Computed values

SrTe3O8 (P42/m) / r2SCAN meta-GGA / atomic volume 13.3 Å3/atom [measured: volume 13.15 Å³/atom (295 K, diffraction)]